DFT results

Crystal & Symmetry & Case & Theory & Result & observed \\
\hline
LiLaZn12 intermetallic & Fm-3c & - & r2SCAN & modulus of elasticity in shear 60 GPa; Young's modulus 148 GPa & - \\
ordered Rb0.5K0.5Sn0.5Si1.5As3 & C2/c & - & r2SCAN & formation enthalpy -0.3 eV/atom & - \\
TiW2O6 (titanium tungsten oxide) & P42/mnm & - & r²SCAN+U & formation enthalpy -2.4 eV/atom & - \\
Lu3Cu3Sb4 (lutetium copper antimonide) & I-43d & temperature: 600, bands: hse06, carriers: holes, doping: 19 & phonons at Γ and the response to a field (r²SCAN+rVV10) & relative permittivity ε_r (static, AMSET input) 32.1; effective polar-optical-phonon (POP) energy 14 meV & - \\
Ta2Zn3Al14Ge (tantalum zinc aluminum germanide) & P4/nmm & - & r2SCAN & width of the photon-energy interval showing hyperbolic behaviour 0.00 eV; C* 2; lightness L* 88; a* value 2; CIE b* 1; smallest principal value of ħω_p 1.77 eV & - \\
HBO2 & Pna21 & - & r2SCAN & magnetic moment per atom 0.0 μB per atom & - \\
Pd6PbSn intermetallic & P4/mmm & (113) surface & r2SCAN & specific surface energy 1.3 J/m2 & - \\
Ag2HgSiTe2Se2 & C2 & (110) surface & r²SCAN+rVV10 & specific surface energy 0.4 J/m2 & - \\
CuO (copper oxide) & P42/mmc & temperature: 300 & r²SCAN+U & four-phonon contribution to the total scattering rate of heat-carrying phonons at 300 K (BTE, r2SCAN+U) 8.6 %; MFP above which phonons contribute half of κ_L at 300 K from the Boltzmann transport equation with r²SCAN+U 84.1 nm; gain in phonon thermal conductivity at 300 K with a single isotope per element (r2SCAN with a Hubbard U) 3.0 % & - \\
TlNbSe3 (thallium niobium selenide) & P21/c & temperature: 600, bands: hse06, carriers: electrons, doping: 19 & r²SCAN's bands fitted to HSE06's (with spin-orbit coupling) & HSE06+SOC band gap of the bands used 0.66 eV & - \\
ordered In0.2Ga0.8N & I-4 & - & HSE06 & computed lowest direct bandgap 2.35 eV; crystal density 6.36 g/cm3; decomposition energy (negative if stable) 46 meV atom⁻¹ & In0.2Ga0.8N (alloy, P63mc): band gap 2.58 eV (film, 51 nm, band-edge photoluminescence peak) \\
K2HgSiO4 & I-4 & - & HSE06 with spin-orbit coupling where it matters & m_e* 0.55 m₀ & - \\
Zn8Bi3Sb13 (zinc bismuth antimonide) & P1 & - & r²SCAN+rVV10 & crystal density 6.03 g/cm3; decomposition energy (negative if stable) 38 meV atom⁻¹; cohesive energy E_c 2.40 eV/atom & - \\
Cs2HgPdF6 (cesium mercury palladium fluoride) & Fm-3m & - & r2SCAN & K_0 66 GPa & - \\
LaAgOTe & P4/nmm & - & an optimally tuned hybrid (PBE-based) & optimally tuned short-range exact-exchange fraction 28.6 %; mean-square spread of the Wannier orbital chosen for optimal tuning 3.30 Å² & - \\
Tl2ReTcS4 (thallium rhenium technetium sulfide) & R-3 & - & r²SCAN+rVV10 & V/N 23 Å^3/atom & - \\